First-principles data

PBEsol predicts that Zn2HfO4 (Fd-3m) has a Poisson's ratio (Hill average) of 0.374, a longitudinal speed of sound in a polycrystal of 5.546 km/s, a transverse speed of sound in a polycrystal of 2.488 km/s and an elastic Debye temperature of 369.6 K. PBE gives cubic perovskite potassium manganese fluoride (#221) a Poisson's ratio (Hill average) of 0.310, a longitudinal speed of sound in a polycrystal of 5.422 km/s, a transverse speed of sound in a polycrystal of 2.846 km/s and an elastic Debye temperature of 381.4 K. When it is measured, the Poisson's ratio is 0.294 (perovskite, single crystal, 298 K, Hill average of single-crystal constants, ultrasonic pulse), the longitudinal speed of sound is 5.581 km/s (cubic perovskite, 298 K, Hill average of single-crystal elastic constants, ultrasonic pulse), the transverse speed of sound is 3.08 km/s (perovskite structure, polycrystal) and the Debye temperature is 418 K (295 K, from elastic constants). PET-MAD-S 1.6 (machine-learned potential) gives zinc-blende aluminum phosphide (#216) a Poisson's ratio (Hill average) of 0.251, a longitudinal speed of sound in a polycrystal of 7.817 km/s, a transverse speed of sound in a polycrystal of 4.507 km/s and an elastic Debye temperature of 544.1 K. In experiments on it, the Debye temperature is 687 K (300 K). PET-OMat-S (machine-learned potential) gives Pt₆FeMn (#225) (remark: not the ground state) a Poisson's ratio (Hill average) of 0.334, a longitudinal speed of sound in a polycrystal of 4.159 km/s, a transverse speed of sound in a polycrystal of 2.079 km/s and an elastic Debye temperature of 281.4 K. PBE gives Ge5C3 (P-43m) (remark: doubtful) a Poisson's ratio (Hill average) of 0.193. PBE gives zinc-blende Sn₀.₅Ge₀.₅ a Poisson's ratio (Hill average) of 0.240, a longitudinal speed of sound in a polycrystal of 3.971 km/s, a transverse speed of sound in a polycrystal of 2.324 km/s and an elastic Debye temperature of 246.8 K. PBE gives cubic perovskite NbBaO₃ (#221) a Poisson's ratio (Hill average) of 0.277, a longitudinal speed of sound in a polycrystal of 6.604 km/s, a transverse speed of sound in a polycrystal of 3.668 km/s and an elastic Debye temperature of 504.8 K. PBE predicts that Ni₂PtFe (#47) has a Poisson's ratio (Hill average) of 0.332, a longitudinal speed of sound in a polycrystal of 4.964 km/s, a transverse speed of sound in a polycrystal of 2.488 km/s and an elastic Debye temperature of 358.1 K. r2SCAN gives Sr3AsBr3 (Pm-3m) a Poisson's ratio (Hill average) of 0.235, a longitudinal speed of sound in a polycrystal of 3.925 km/s, a transverse speed of sound in a polycrystal of 2.309 km/s and an elastic Debye temperature of 232.9 K. MACE-MPA-0 (machine-learned potential) gives AlCsS₂ (#227) a Poisson's ratio (Hill average) of 0.380, a longitudinal speed of sound in a polycrystal of 4.333 km/s, a transverse speed of sound in a polycrystal of 1.909 km/s and an elastic Debye temperature of 198.6 K. PW91 predicts that Pt (Fm-3m) has a Poisson's ratio (Hill average) of 0.401, a longitudinal speed of sound in a polycrystal of 3.928 km/s, a transverse speed of sound in a polycrystal of 1.597 km/s and an elastic Debye temperature of 214.8 K. When it is measured, the Poisson's ratio is 0.39 (298 K), the longitudinal speed of sound is 3.96 km/s (polycrystal, 293 K), the transverse speed of sound is 1730 m/s (293 K) and the Debye temperature is 230 K (approximate value). LDA predicts that TiN (titanium nitride) has a Poisson's ratio (Hill average) of 0.240, a longitudinal speed of sound in a polycrystal of 10.28 km/s, a transverse speed of sound in a polycrystal of 6.012 km/s and an elastic Debye temperature of 951.6 K. Experimentally, it has a Poisson's ratio of 0.19 (cubic), a longitudinal speed of sound of 9.4 km/s (Brillouin scattering), a transverse speed of sound of 5.72 km/s (Brillouin scattering) and a Debye temperature of 636 K (rock-salt (B1)). PBE gives Ge (germanium) a Poisson's ratio (Hill average) of 0.202, a longitudinal speed of sound in a polycrystal of 4.849 km/s, a transverse speed of sound in a polycrystal of 2.964 km/s and an elastic Debye temperature of 337.4 K. In experiments on it, the Poisson's ratio is 0.207 (isotropic average of measured elastic constants), the longitudinal speed of sound is 5400 m/s, the transverse speed of sound is 3.18 km/s (298 K, quasi-isotropic) and the Debye temperature is 370 K (diamond, 0 K). PBE predicts that W (tungsten) has a Poisson's ratio (Hill average) of 0.292, a longitudinal speed of sound in a polycrystal of 5.152 km/s, a transverse speed of sound in a polycrystal of 2.793 km/s and an elastic Debye temperature of 366.9 K. Measurements on W (Im-3m) find a Poisson's ratio of 0.28 (bcc), a longitudinal speed of sound of 5320 m/s, or 5.32 km/s (bcc), a transverse speed of sound of 2.9 km/s and a Debye temperature of 400 K (low-temperature value). PBEsol predicts that YCu (Pm-3m) has a Poisson's ratio (Hill average) of 0.298, a longitudinal speed of sound in a polycrystal of 4.495 km/s, a transverse speed of sound in a polycrystal of 2.411 km/s and an elastic Debye temperature of 295.0 K. As measured, YCu (Pm-3m) has a Poisson's ratio of 0.3 (from measured elastic constants). As measured, YCu (Pnma) has a Debye temperature of 260 K (calorimetric, calorimetry 2-80 K). PBEsol predicts that Ru (Fm-3m) has a Poisson's ratio (Hill average) of 0.251, a longitudinal speed of sound in a polycrystal of 7.015 km/s, a transverse speed of sound in a polycrystal of 4.044 km/s and an elastic Debye temperature of 563.1 K. Measurements on Ru (hcp, P63/mmc) find a Poisson's ratio of 0.25, a longitudinal speed of sound of 6530 m/s (293 K) and a transverse speed of sound of 3740 m/s. Measurements on Ru (hexagonal, P63/mmc) find a Debye temperature of 600 K (approximate). PBEsol predicts that L12 Ni₃Cu has a Poisson's ratio (Hill average) of 0.313, a longitudinal speed of sound in a polycrystal of 5.981 km/s, a transverse speed of sound in a polycrystal of 3.119 km/s and an elastic Debye temperature of 473.4 K. PBE predicts that rock-salt LiBr (Fm-3m) has a Poisson's ratio (Hill average) of 0.247, a longitudinal speed of sound in a polycrystal of 3.728 km/s, a transverse speed of sound in a polycrystal of 2.161 km/s and an elastic Debye temperature of 259.1 K. Experiment gives it a Poisson's ratio of 0.255 (NaCl structure, polycrystal, 298 K, Voigt-Reuss-Hill average of single-crystal constants, from single-crystal elastic constants), a longitudinal speed of sound of 3.624 km/s (rock salt, 295 K, Hill average of single-crystal elastic constants, ultrasonic pulse), a transverse speed of sound of 2.07 km/s (at 298 K) and a Debye temperature of 274 K (rocksalt, calorimetric, low-temperature limit). PBE+D4 predicts that zinc-blende CdSe (F-43m) has a Poisson's ratio (Hill average) of 0.370, a longitudinal speed of sound in a polycrystal of 3.519 km/s, a transverse speed of sound in a polycrystal of 1.598 km/s and an elastic Debye temperature of 174.5 K. As measured, CdSe (P63mc) has a Poisson's ratio of 0.38 (polycrystal, 295 K, from pulse-echo speeds of sound), a longitudinal speed of sound of 3.86 km/s (single crystal, 300 K, piezoelectrically active mode), a transverse speed of sound of 1.54 km/s (300 K) and a Debye temperature of 180 K. PBE gives Sc₂ZnN₂F₂ (#216) a Poisson's ratio (Hill average) of 0.331, a longitudinal speed of sound in a polycrystal of 6.130 km/s, a transverse speed of sound in a polycrystal of 3.080 km/s and an elastic Debye temperature of 433.0 K. PBE gives Li (Fm-3m) a Poisson's ratio (Hill average) of 0.318. Measurements on Li (cubic, Im-3m) find a Poisson's ratio of 0.3734 (298 K). PBE predicts that InP (indium phosphide) (remark: doubtful) has a Poisson's ratio (Hill average) of 0.277, a transverse speed of sound in a polycrystal of 2.617 km/s and an elastic Debye temperature of 291.2 K. As measured, InP (F-43m) has a Poisson's ratio of 0.37 (zincblende, single crystal, 300 K, stress and strain within (111) plane, derived from measured elastic constants, ultrasound velocity), a transverse speed of sound of 3.103 km/s (zincblende, 300 K, one of two shear modes) and a Debye temperature of 321 K (zincblende, 0 K). MACE-MPA-0 (machine-learned potential) predicts that Ta₂NaO₆ (#227) has a Poisson's ratio (Hill average) of 0.238, a longitudinal speed of sound in a polycrystal of 5.526 km/s, a transverse speed of sound in a polycrystal of 3.241 km/s and an elastic Debye temperature of 418.3 K. PBE gives rock-salt hafnium nitride a Poisson's ratio (Hill average) of 0.258, a longitudinal speed of sound in a polycrystal of 5.874 km/s, a transverse speed of sound in a polycrystal of 3.357 km/s and an elastic Debye temperature of 488.4 K. In experiments on it, the Poisson's ratio is 0.28 (sound velocity) and the Debye temperature is 421 K (calorimetric).